DFT results

With PBEsol, we obtain for SrCaSi (Pnma) (+2% biaxial strain in the (001) plane) an atomic volume of 30.0 Å^3/atom. In the lab, unstrained SrCaSi (Pnma) shows a volume of 30.63 Å³/atom (diffraction).

With PBEsol, we obtain for monoclinic CSi2O6 (C2) a cell parameter a of 7.562 angstrom, a unit cell dimension b of 4.835 angstrom, a c-axis length of 5.084 angstrom, a density of 2.933 g/cm^3, a mean distance to the closest neighbouring atom of 1.487 angstrom and a β angle of the conventional unit cell of 91.16 deg.

Calculations on an atomically thin sheet of vanadium diselenide (-1.5% uniaxial strain along a shortest lattice vector) with PBEsol yield a calculated band gap of 0.00 eV.

Calculations on monoclinic KLuAg8Sb4 (C2/m) (at 1.5 GPa) with PBE yield a N(E) within ~0.4 eV of EF of 0.202 states/eV per atom.

With PET-OMat-S (machine-learned potential), we obtain for B1 titanium carbide (+2% biaxial strain in the (111) plane) a wavenumber of the lowest-lying optical phonon at the Brillouin zone centre (negative if imaginary) of 433.8 cm^-1.

Calculations on In2GaAsSb2 (Pmn21) with PET-OMat-S (machine-learned potential) yield a wavenumber of the lowest-lying optical phonon at the Brillouin zone centre (negative if imaginary) of 31.79 cm^-1.

Calculations on Ca3SbN (Pm-3m) (-2% uniaxial strain along [110]) with HSE06@PBE yield a calculated Eg (direct) of 1.224 eV.

Calculations on Ru2Cu (I4/mcm) with MACE-MPA-0 (machine-learned potential) yield an atomic volume of 13.3 Å^3/atom.